MnRuCoGa (R3m) / SevenNet-l3i5 (machine-learned potential) / bulk elastic modulus 243 GPa
NbMoNi₂Co₄ (Cmmm) / SevenNet-0 (machine-learned potential) / bulk elastic modulus 216 GPa
CoAu₅ (P4/mmm), ε_biax = +1.5% in the (001) plane / r2SCAN+rVV10 (remark: doubtful: the run may have ended in a false, metastable or unconverged electronic or spin state) / average volume per atom 16 Å^3/atom
Ba2ZnAl (Imm2), -2.25% biaxial strain in the (100) plane / DFT (PBEsol) / average in-plane stress (tensile positive) -1.564 GPa
Xe (P63/mmc), at 6 GPa / HSE06+BSE / n_BSE(589 nm) 1.956 [measured: Xe (solid, Fm-3m) at ambient pressure: refractive index 1.485 (at 589 nm, 80 K)]
Au₂PSe (R3̄m) / MS-B86bl / theoretical energy gap 0.0 eV
zinc blende gallium antimonide / WC (remark: doubtful: it includes the strain energy of another functional's geometry) / E − EWZ -11.59 meV atom⁻¹
Hf₂IrSi₂ (C2/m) / r2SCAN meta-GGA / density of states within about 0.2 eV of the Fermi energy 0.421 states/eV per atom
Eu₂O₂Se (P3̄m1) / OFR2 / net magnetic moment μ 2.4 μ_B/atom
MnCo₄Ni₄ (I4/mmm) / DFT (PBEsol) / average volume per atom 11 Å^3/atom
Fe₃Pt₁₂Al (P4/mmm) / optB88-vdW (remark: not the ground state) / theoretical energy gap 0.0 eV
Ba2SrI6 (P-62m), +1.6% uniaxial strain along [11-20], other dimensions held / vdW-DF-cx / theoretical direct band gap 2.951 eV
Zn₇S₃Se₄ (Imm2), ε_biax = +0.5% in the (001) plane / r2SCAN meta-GGA / effective mass of electrons 0.15 m_e
ZnInAsSe (R3m), ε_biax = +1.5% in the (0001) plane / WC / average volume per atom 26 Å^3/atom
C₁₄H₈Se₂ (P2₁/c), ε_biax = -1% in the (100) plane / TASK / effective mass of electrons 2.43 m_e
AgAsSe (P2₁/m) / SevenNet-0 (machine-learned potential) (remark: doubtful: it relaxed to a cell whose proportions differ from the given one's by over 8%) / GH 11.04 GPa / E_Hill 30.66 GPa / νH 0.388 / longitudinal wave speed cL in a polycrystal 3.069 km/s / shear sound speed (polycrystalline) 1.311 km/s / θD from elastic constants 156.1 K
magnesium bromide (MgBr₂) (Fm3̄m) / DFT (PBEsol) / theoretical direct band gap 2.428 eV [measured: MgBr2 (P-3m1): band gap 8.2 eV]
GaSF (P3m1) / vdW-DF2 / harmonic average of the effective mass of holes over crystal directions 1.775 m_e
Cs₂HgSe₂ (C2/m), using the Cs₂HgPo₂ cell parameters / mTASK (remark: doubtful: a control may not isolate what it is meant to, or may not be quite as described) / effective mass of electrons 0.92 m_e
CrNiCo₄Al₂ (R3̄m) / r2SCAN+rVV10 / net magnetic moment μ 0.8 μ_B/atom
Rb₂FeF₅ (P4/mmm), [001] axis strained uniaxially by +3% / PET-OMat-S (machine-learned potential) / average volume per atom 21 Å^3/atom [measured: unstrained Rb2FeF5 (Pnma): volume 16.48 Å³/atom (diffraction)]
MgTiNi₄ (F4̄3m) / r2SCAN meta-GGA / average volume per atom 12 Å^3/atom
PdSe2 (Pa-3), at 5 GPa / HSE06 hybrid DFT / average volume per atom 19 Å^3/atom [measured: PdSe2 (Pbca) at ambient pressure: volume 21.20 Å³/atom (diffraction)]
TaNbCr2Mo2 (Imm2) / PET-OMat-S (machine-learned potential) / GH 57.22 GPa / E_Hill 158.0 GPa / νH 0.381 / longitudinal wave speed cL in a polycrystal 5.420 km/s / shear sound speed (polycrystalline) 2.379 km/s / θD from elastic constants 320.1 K